{"compound": "Zn2MgO3", "space_group": "P3m1", "system": "under biaxial strain of +2.4% in the (0001) plane, other dimensions fixed", "method": "GGA-PBEsol", "harmonic average of the effective mass of holes over crystal directions [m0]": 0.717, "strain energy [meV per atom]": 12.46, "mean in-plane stress (negative in compression) [GPa]": 6.925}
{"compound": "In2AuSb3", "space_group": "Imm2", "method": "r2SCAN meta-GGA", "K0 [GPa]": 47}
{"compound": "rock-salt CdS", "space_group": "Fm-3m", "measured": "CdS (wurtzite, P63mc): band gap = 2.41 eV (300 K)", "method": "HSE06 hybrid DFT", "computed bandgap [eV]": 1.22}
{"compound": "ordered Ge0.25Si0.75O2", "space_group": "C2/m", "method": "revTPSS", "harmonic average of the effective mass of holes over crystal directions [m0]": 1.238}
{"compound": "AuRbC2N2", "space_group": "R-3", "system": "(0001) plane strained biaxially by -0.8%", "measured": "unstrained AuRbC2N2 (C2/c): volume = 22.07 Å³/atom (diffraction)", "method": "GGA-PBE", "volume per atom [Å^3/atom]": 27.0}
{"compound": "SnSSe", "system": "isolated sheet", "method": "HSE06 hybrid DFT", "computed bandgap [eV]": 1.68}
{"compound": "In3Al2As3P2", "space_group": "R3m", "method": "r2SCAN meta-GGA", "effective mass of electrons [m0]": 0.09}
{"compound": "Al2Ga2NP3", "space_group": "Pm", "system": "shear strain of +3% between the [010] and [001] directions", "method": "GFN1-xTB (tight binding)", "strain energy [meV per atom]": 2.035, "shear stress [GPa]": 1.108}
{"compound": "RuHfN2", "space_group": "P-6m2", "method": "PW91", "DOS within ~0.2 eV of EF [states/eV per atom]": 0.710}
{"compound": "Ga2InSc2Y2N7", "space_group": "Imm2", "system": "under biaxial strain of +2% in the (010) plane, other dimensions fixed", "method": "GGA-PBEsol", "effective mass of electrons [m0]": 0.36}
{"compound": "ordered Ge0.5Sn0.5I2", "system": "isolated sheet, biaxially strained in plane by +0.75%", "method": "PBEsol+D3", "remark": "doubtful", "harmonic average of the effective mass of holes over crystal directions [m0]": 1.171}
{"compound": "ordered BaZr0.5Ti0.5O3", "space_group": "Fm-3m", "system": "under uniaxial strain of +0.5% in the [110] direction", "method": "GGA-PBEsol", "ρ_calc [g/cc]": 6.257, "average nearest-neighbor distance ⟨dNN⟩ [Å]": 2.169, "minimum distance from Ti to its nearest neighbors [Å]": 1.973, "longest Ti bond length in the first coordination shell [Å]": 1.980, "strain averaged over the two transverse directions [%]": -0.123}
{"compound": "ordered SrZr0.25Ti0.75O3", "space_group": "Pmmm", "method": "GGA-PBEsol", "longest Ti bond length in the first coordination shell [Å]": 1.989}
{"compound": "BiFeCaPbO6", "space_group": "F-43m", "method": "GGA-PBE", "computed bandgap [eV]": 0.00}
{"compound": "Al10CuPt4", "space_group": "I4/mmm", "system": "under uniaxial strain of -1.2% in the [110] direction", "method": "DFT-LDA", "DOS within ~0.4 eV of EF [states/eV per atom]": 0.365}
{"compound": "zinc metasilicate (ZnSiO3)", "space_group": "Ibam", "system": "(001) plane strained biaxially by -2.25%", "measured": "unstrained ZnSiO3 (C2/c): volume = 11.05 Å³/atom (diffraction)", "method": "PET-OMAD-S (machine-learned potential)", "volume per atom [Å^3/atom]": 13.3}
{"compound": "Cu7Ni", "space_group": "Fm-3m", "system": "-2.4% biaxial strain in the (001) plane", "method": "GFN1-xTB (tight binding)", "volume per atom [Å^3/atom]": 13.4}
{"compound": "Al5GaN6", "space_group": "P31m", "system": "(11-20) plane strained biaxially by +1%", "method": "GGA-PBE", "remark": "without LO-TO splitting", "highest Γ-point phonon frequency [cm-1]": 697}
{"compound": "FeMg3Si2O8", "space_group": "Pmc21", "method": "PBEsol0", "largest local spin magnetic moment μ_spin [μB]": 3.690}
{"compound": "CuNb", "space_group": "Pm-3m", "method": "GGA-PBEsol", "remark": "without LO-TO splitting", "highest Γ-point phonon frequency [cm-1]": 162}
{"compound": "beta-quartz silicon(IV) oxide", "system": "(10-10) plane strained biaxially by +0.75%", "method": "MACE-MPA-0 (machine-learned potential)", "strain energy [meV per atom]": 1.056, "mean in-plane stress (negative in compression) [GPa]": 1.611}
{"compound": "HfGeSi2O8", "space_group": "Immm", "method": "PBEsol+U", "softest optical mode frequency at q = 0 (negative if unstable) [cm-1]": 43.46}
{"compound": "Pb2CGe", "space_group": "P3m1", "method": "SCAN", "DOS within ~0.2 eV of EF [states/eV per atom]": 0.414}
{"compound": "Ba", "space_group": "Fm-3m", "measured": "Ba (bcc, Im-3m): bulk modulus = 10.3 GPa", "method": "GGA-PBEsol", "K0 [GPa]": 9}
{"compound": "HgSnSe2", "space_group": "Cm", "method": "PET-OMat-S+D3(BJ) (machine-learned potential)", "volume per atom [Å^3/atom]": 26.7}
{"compound": "ordered Sn0.5Si0.25Ge0.25O2", "space_group": "Pmmm", "system": "(001) plane strained biaxially by -1%", "method": "PET-OMat-S+D3(BJ) (machine-learned potential)", "strain energy [meV per atom]": 3.887, "mean in-plane stress (negative in compression) [GPa]": -5.985}
{"compound": "In10P8SbAs", "space_group": "Pm", "method": "PET-MAD-S 1.6+D3(BJ) (machine-learned potential)", "K0 [GPa]": 63}
{"compound": "ordered Hg0.75Zn0.25Se0.25Te0.75", "space_group": "R3m", "method": "Stillinger-Weber (force field)", "elastic constant C44 [GPa]": 15.70, "isotropic Poisson ratio (VRH)": 0.339, "polycrystalline longitudinal sound velocity [km s⁻¹]": 3.072, "shear sound speed (polycrystalline) [km s⁻¹]": 1.518, "Debye characteristic temperature from elastic data [K]": 161.7}
{"compound": "cobalt(II) aluminate spinel", "system": "under uniaxial strain of -3.6% in the [110] direction", "method": "PET-OMat-S (machine-learned potential)", "volume per atom [Å^3/atom]": 9.6}
{"compound": "HgTi2N2", "space_group": "P4mm", "system": "at p = 10 GPa", "method": "GGA-PBEsol", "volumetric strain [%]": -8.472}
{"compound": "TaAu3S2Te2", "space_group": "Cmm2", "system": "(010) plane strained biaxially by -2.4%", "method": "MACE-MPA-0 (machine-learned potential)", "strain energy [meV per atom]": 4.232, "mean in-plane stress (negative in compression) [GPa]": -1.077}
{"compound": "W3P", "space_group": "I-42m", "method": "LAK", "DOS within ~0.4 eV of EF [states/eV per atom]": 0.557}